DFT results

RbCrO2 (P63/mmc) was studied in r2SCAN+U (remark: the magnetic order is undecided), where its maximum local magnetic moment equals 2.53 Bohr magnetons, its volume magnetization μ0M equals 0.00 T and its FM stabilisation energy against the most favourable competing order equals 0.0 meV per magnetic atom.

Rb3K3Fe2F12 (Ia-3d) was studied in r2SCAN+U (remark: the magnetic order is undecided), where its maximum local magnetic moment equals 4.11 Bohr magnetons and its volume magnetization μ0M equals 0.30 T.

BaGdAuTe3 (Cmcm) was studied in DFT (PBE), where its maximum local magnetic moment equals 6.89 Bohr magnetons, its volume magnetization μ0M equals 0.00 T and its FM stabilisation energy against the most favourable competing order equals -4 meV per magnetic atom.

Within r2SCAN+U, FeSbO2F2 (C2/c) is found to have a maximum local magnetic moment of 4.03 Bohr magnetons, a volume magnetization μ0M of 0.00 T and a FM stabilisation energy against the most favourable competing order of -72 meV per magnetic atom.

Within r2SCAN+U, K3Na2Mn3F12 (Pmm2) is found to have a maximum local magnetic moment of 4.08 Bohr magnetons, a volume magnetization μ0M of 0.21 T, a magnitude of the spin polarisation of the Fermi-level density of states of 21 % and a FM stabilisation energy against the most favourable competing order of -12 meV per magnetic atom.

Within r2SCAN+U+rVV10, Rb2CrCl6 (Fm-3m) is found to have a maximum local magnetic moment of 2.05 Bohr magnetons, a volume magnetization μ0M of 0.10 T and a FM stabilisation energy against the most favourable competing order of 2 meV per magnetic atom.

Within DFT (PBE), RbGd2F7 (C2/m) is found to have a maximum local magnetic moment of 6.80 Bohr magnetons, a volume magnetization μ0M of 0.00 T and a FM stabilisation energy against the most favourable competing order of -1 meV per magnetic atom.

Within DFT (r2SCAN), MnFeB2 (Pmc21) is found to have a maximum local magnetic moment of 2.45 Bohr magnetons, a volume magnetization μ0M of 1.53 T, a magnitude of the spin polarisation of the Fermi-level density of states of 11 % and a FM stabilisation energy against the most favourable competing order of 56 meV per magnetic atom. In experiments on MnFeB2 (alloy, Pnma), the saturation moment per atom is 0.6816 μB (magnetometry).

Within r2SCAN+U+rVV10, dimanganese trioxide (Mn2O3) (C2/c) is found to have a maximum local magnetic moment of 3.28 Bohr magnetons, a volume magnetization μ0M of 0.00 T and a FM stabilisation energy against the most favourable competing order of -17 meV per magnetic atom. Experiment gives Mn2O3 (Pbca) an ordered moment of 3.1 μB (for Mn, 2 K, neutron powder diffraction).

Co2V2O7 (Fdd2) was studied in r2SCAN+U (remark: the magnetic order is undecided), where its maximum local magnetic moment equals 2.53 Bohr magnetons, its volume magnetization μ0M equals 0.00 T and its FM stabilisation energy against the most favourable competing order equals 0.0 meV per magnetic atom.

Within r2SCAN+rVV10, Co3Se4O10Cl2 (C2/m) is found to have a maximum local magnetic moment of 2.54 Bohr magnetons, a volume magnetization μ0M of 0.13 T and a FM stabilisation energy against the most favourable competing order of -5 meV per magnetic atom.

GdYb4O5 (I4/mmm) was studied in DFT (r2SCAN), where its maximum local magnetic moment equals 6.91 Bohr magnetons, its volume magnetization μ0M equals 0.00 T, its magnitude of the spin polarisation of the Fermi-level density of states equals 0.0 % and its FM stabilisation energy against the most favourable competing order equals -20 meV per magnetic atom.